First-principles data

Compound & Symmetry & Case & Functional & Remark & Top optical phonon [cm⁻¹] & measured \\
\hline
trigonal ScInGaN$_3$ & #156 & uniaxial strain ε = +1.5% along [1$\bar{1}$00] & PBE & without LO-TO splitting & 640 & - \\
CsCl-type AlRu & - & uniaxial strain ε = -3% along [111] & r2SCAN & without LO-TO splitting & 372 & - \\
orthorhombic ScPb$_2$TaO$_6$ & #38 & uniaxial strain ε = -0.5% along [001] & PBEsol & without LO-TO splitting & 740 & unstrained ScPb2TaO6 (Fm-3m): highest zone-centre phonon = 830 cm⁻¹ (Raman scattering) \\
ilmenite CdTiO3 & R-3 & - & PBEsol & without LO-TO splitting & 675 & highest zone-centre phonon = 694 cm⁻¹ (powder, Raman spectroscopy) \\
zinc-blende GaAs & F-43m & - & PBE & without LO-TO splitting & 257 & highest zone-centre phonon = 269 cm⁻¹ (far-infrared ellipsometry) \\
CdCl2-type cobalt chloride & #166 & uniaxial strain ε = -0.8% along [11$\bar{2}$0] & vdW-DF-C09 & without LO-TO splitting & 274 & - \\
hcp Ru & P63/mmc & +2% biaxial strain in the (0001) plane & CHGNet 0.3.0 (machine-learned potential) & without LO-TO splitting & 117 & - \\
Te3MoO12 & P4/mmm & - & PET-MAD-S 1.6 (machine-learned potential) & without LO-TO splitting & 977 & - \\
trigonal InGa$_4$AlP$_6$ & #156 & - & SevenNet-l3i5 (machine-learned potential) & without LO-TO splitting & 391 & - \\
Ba2CuO2Br & R-3m & - & PBEsol & without LO-TO splitting & 646 & - \\
cubic diamond (carbon) & - & uniaxial [110] strain of -1.5%, laterally clamped & r²SCAN+D3(BJ) & without LO-TO splitting & 1372 & unstrained C (diamond, Fd-3m): highest zone-centre phonon = 1332 cm⁻¹ (single crystal, T2g, Raman) \\
tetragonal tantalum phosphide & #109 & uniaxial [100] strain of -2.4%, laterally clamped & r2SCAN & without LO-TO splitting & 421 & unstrained TaP (non-centrosymmetric body-centred tetragonal (NbAs type), I41md): highest zone-centre phonon = 410.9 cm⁻¹ (single crystal, 300 K, polarized micro-Raman) \\
monoclinic lanthanum tantalate & #13 & uniaxial strain ε = +0.5% along [001] & PBEsol & without LO-TO splitting & 778 & unstrained LaTaO4 (P21/c): highest zone-centre phonon = 832 cm⁻¹ (polycrystal, 97.5% dense, infrared reflectivity fit) \\
hcp lanthanum & #194 & - & LDA & without LO-TO splitting & 82 & - \\
tetragonal Tl$_2$InGaSe$_4$ & #121 & - & PBE & without LO-TO splitting & 239 & - \\
cubic BaSrZrTiO$_6$ & #216 & pressure: 5 GPa & PBEsol & without LO-TO splitting & 839 & - \\
tetragonal GeBi$_2$Te$_4$ & #119 & - & PBE & without LO-TO splitting & 99 & GeBi2Te4 (R-3m): highest zone-centre phonon = 152 cm⁻¹ (single crystal, 300 K, Raman scattering) \\
indium monotelluride & - & 2D sheet & LDA & without LO-TO splitting & 211 & - \\
trigonal CdHgSSe & #156 & - & PET-OMAD-S (machine-learned potential) & without LO-TO splitting & 281 & - \\
tetragonal PrNi$_2$Si$_2$ & #139 & - & PBE & without LO-TO splitting & 359 & - \\
orthorhombic PbHg$_2$Zn$_2$S$_5$ & #44 & - & MACE-MPA-0 (machine-learned potential) & without LO-TO splitting & 289 & - \\
orthorhombic NaLiAl$_2$Se$_4$ & #20 & - & MACE-MPA-0 (machine-learned potential) & without LO-TO splitting & 378 & - \\
trigonal Ti$_2$TaNbCo$_8$ & #156 & - & PET-OMat-S (machine-learned potential) & without LO-TO splitting & 361 & - \\
trigonal As$_2$GaN$_3$ & #156 & - & PBEsol & without LO-TO splitting & 799 & - \\